Computed values

Within DFT (PBE), CoCu in P-6m2 is found to have a density of states within about 0.2 eV of the Fermi level of 0.966 states/eV per atom, a mean Fermi velocity of 3.278 10⁵ m/s, a spin polarisation near the Fermi level of -65.18 % and a largest spin moment on one atom of 1.698 μB. Within r2SCAN+D3(BJ)-ATM, LaBr2Cl in Pm is found to have a mean electronic relative permittivity of 3.997 and a long-wavelength refractive index (mean over directions) of 1.999. SnGe₂SeTe₂ in P3m1 was studied in DFT (PBEsol), where its volume equals 26.0 Å³ per atom. the PdPtGeSi (010) surface in Pmc2₁ (18.3 Å thin film) was studied in PW91, where its density of states within about 0.2 eV of the Fermi level equals 0.336 states/eV per atom. A two-dimensional crystal of BiSbSeTe₂ in P2₁/m (2-layer) was studied in r2SCAN+rVV10, where its hole mass (harmonic mean over directions) equals 0.422 m_e. Experiment gives Ge (P63/mmc) a = 3.986, c = 6.577 Å (nanostructure, synchrotron X-ray diffraction). Experiment gives Ge (diamond, Fd-3m) a density of 5.32 g/cm³ (298 K). hexagonal-diamond germanium in P6₃/mmc was studied in DFT (PBE), where its lattice constant a equals 4.061 Å, its lattice constant c equals 6.693 Å, its density equals 5.048 g/cm³, its mean distance to the nearest neighbour equals 2.491 Å and its shortest distance between two atoms other than H equals 2.491 Å. Within PBE+D3(BJ), a two-dimensional crystal of BiSbTe₃ in Cm (2-layer) is found to have a mean distance to the nearest neighbour of 3.043 Å, a height between the outermost atoms of 17.64 Å and a mean spacing of the layers of 10.12 Å. Within r2SCAN+rVV10, NiRuZrSi₂ in I4̄m2 is found to have a density of states within about 0.2 eV of the Fermi level of 0.442 states/eV per atom. AlScYN₃ in Imm2 was studied in DFT (r2SCAN), where its theoretical band gap equals 0.98 eV. Within AM05, a two-dimensional crystal of MoW₂S₆ in Cm (thickness 1 layer) is found to have an ionization energy of 5.83 eV. Mg substituting for In in a sheet of InGaSSe (1 in 9) was studied in BLYP+D3 (remark: doubtful), where its work function equals 5.40 eV. Within DFT (PBE), the Si₃C₂Ge (100) surface in C2 (15.2 Å thin film) (remark: doubtful: the gap is so narrow that the bands may be crossed or inverted) is found to have a theoretical band gap of 0.02 eV. Within AM05, tin monoxide in Pmmn (at a (100) biaxial strain of -1.6%) (remark: doubtful) is found to have a density of states within about 0.4 eV of the Fermi level of 0.045 states/eV per atom. When SnO2 (P42/mnm) is measured, the electron affinity is 4.5 eV. the tetragonal rutile tin dioxide (001) surface (8.0 Å thin film) was studied in HSE06@PBE, where its electron affinity equals 5.70 eV. Zn₃Cd₂S₃Te₂ in R3m was studied in PET-OMat-S (machine-learned potential), where its lowest optical phonon at the zone centre (negative if imaginary) equals 28.50 cm⁻¹. the Zn₂MgO₃ (112̄0) surface in P3m1 (9.6 Å thin film) was studied in HSE06@PBE, where its ionization energy equals 7.07 eV.